Calculated properties

formula  space group  case  functional  remark  result  measured
ordered KI₀.₅Br₀.₅  P4/mmm, No. 123  -  GW (G₀W₀@PBE)  -  calculated direct gap Eg,dir 6.323 eV  -
W₂Nb₂Se₇Te  Pm, No. 6  -3% biaxial strain in the (001) plane  r2SCAN+D3(BJ)  -  average volume per atom 20.8 A^3/atom  -
AgIn₂N  P4/mmm, No. 123  -  LDA  doubtful  average electron speed at the Fermi level 3.903 10⁵ m/s  -
In3GaAs4  Cm  -  PBEsol  -  lattice constant a 14.03 angstrom; b 4.227 angstrom; cell length c 7.334 angstrom; density 5.537 g cm⁻³; nearest-neighbor distance averaged over all atoms 2.544 angstrom; ∠(a, c) of the conventional cell 99.97 degrees  -
indium suboxide (In₂O)  Pn3̄m, No. 224  -  revPBE  -  average volume per atom 24.1 A^3/atom  -
rutile SnO2  P42/mnm  +1.5% uniaxial strain along [100], other dimensions held  r2SCAN  -  energy relative to the unstrained structure 1.846 meV atom⁻¹; axial stress under uniaxial loading (tensile positive) 3.800 GPa  -
CuH₂  P4₂/mnm, No. 136  -  PBEsol  -  average volume per atom 7.5 A^3/atom  -
ordered PbS₀.₇₅Se₀.₂₅  Cmmm, No. 65  -  HSE06@PBE  -  calculated energy band gap 0.56 eV  -
rhombohedral lanthanum gallate  -  +2.4% biaxial strain in the (0001) plane, other dimensions held  WC  -  calculated energy band gap 2.74 eV  unstrained LaGaO3 (Pnma): band gap 4.4 eV
Ga₂AlN₃  Cm, No. 8  -1.5% uniaxial strain along [100]  PBE+D3(BJ)  -  calculated energy band gap 2.70 eV  Ga2AlN3 (alloy, P63mc): band gap 4.09 eV (film, photoluminescence peak)
TiTaO₄  I4₁md, No. 109  -  PBEsol  -  net magnetic moment μ 0.16 μB/atom  -
cubic strontium titanate  -  -1.6% biaxial strain in the (001) plane  GW (G₀W₀@PBE)  -  calculated direct gap Eg,dir 3.588 eV  unstrained SrTiO3 (cubic perovskite, Pm-3m): smallest direct gap 3.75 eV
ordered Ge₀.₅Si₀.₅C  P6̄m2, No. 187  -  rVV10  -  lattice constant a 3.182 angstrom; cell length c 7.179 angstrom; density 3.291 g cm⁻³; nearest-neighbor distance averaged over all atoms 1.837 angstrom  -
HfZr₂TiS₈  P4̄2m, No. 111  -  PBE  -  average volume per atom 20.1 A^3/atom  -
ordered InSe₀.₇₅S₀.₂₅  Pm3̄m, No. 221  +3% uniaxial strain along [111], other dimensions held  LDA  without LO-TO splitting  top zone-centre optical mode 153 cm⁻¹  -
SrMn₂F₁₀  Pc, No. 7  -  PBE+U  -  largest local magnetic moment (spin contribution) 2.920 μB  -
MgSiAs₂O₈  Amm2, No. 38  -  HSE06@PBE  -  calculated direct gap Eg,dir 4.286 eV  -
TiWCo₄  F4̄3m, No. 216  -  SCAN  -  density of states within about 0.2 eV of the Fermi energy 0.756 states/eV per atom; DOS spin polarization near EF 10.83 %; largest local magnetic moment (spin contribution) 1.475 μB  -
L12 LuAl₃  -  -  PBE  doubtful  average volume per atom 18.6 A^3/atom  -
Sr₃LaCoO₆  R3̄c, No. 167  -  PBE+U  -  largest local magnetic moment (spin contribution) 0.000 μB  -
NbWMo₃  Fmm2, No. 42  -  r2SCAN  -  density of states within about 0.2 eV of the Fermi energy 0.466 states/eV per atom  -
Ag₂CuIn  P3m1, No. 156  at 4 GPa  r2SCAN  -  density of states within about 0.4 eV of the Fermi energy 0.282 states/eV per atom  -
TiPtSi  F4̄3m, No. 216  -2.4% biaxial strain in the (001) plane  SevenNet-0 (machine-learned potential)  -  energy relative to the unstrained structure 7.297 meV atom⁻¹; average in-plane normal stress (+ tensile, − compressive) -2.811 GPa  -
Ge₃Si₃C  Cm, No. 8  +2% uniaxial strain along [001], other dimensions held  PBEsol  -  nearest-neighbor distance averaged over all atoms 2.151 angstrom; minimum first-shell distance around Si 1.926 angstrom; longest Si–neighbour distance in the first coordination sphere 2.463 angstrom  -
RuIn₃  P4₂/mnm, No. 136  +3.6% biaxial strain in the (001) plane  PBEsol  -  energy relative to the unstrained structure 22.16 meV atom⁻¹; average in-plane normal stress (+ tensile, − compressive) 4.400 GPa  -
Co2Al5  C2/m  +2.4% biaxial strain in the (100) plane  LDA  -  average volume per atom 13.5 A^3/atom  unstrained Co2Al5 (P63/mmc): volume 13.67 Å³/atom (diffraction)
La₂MnCoSi₂  P4̄m2, No. 115  +2% biaxial strain in the (001) plane  PBE  -  strain perpendicular to the (001) plane -2.892 %  -
vacancy-ordered double perovskite cesium hexachlorostannate  Fm3̄m, No. 225  -0.75% biaxial strain in the (001) plane  PBEsol  -  energy relative to the unstrained structure 0.228 meV atom⁻¹; average in-plane normal stress (+ tensile, − compressive) -0.146 GPa  -
GeSSe  -  sheet  PW91  doubtful  ionization potential 5.73 eV  -
ordered SnTe₁.₅Se₀.₅  R3̄m, No. 166  -  SevenNet-l3i5 (machine-learned potential)  -  formation energy -0.14 eV per atom  -
In₃BP₂As₂  Cm, No. 8  -  GFN1-xTB (tight binding)  without LO-TO splitting  top zone-centre optical mode 635 cm⁻¹  -
ordered Sn₀.₅Ge₀.₅S₂  -  free-standing 2D crystal, +2% uniaxial strain in its plane, at right angles to a shortest lattice vector  HSEsol  -  calculated direct gap Eg,dir 1.989 eV  -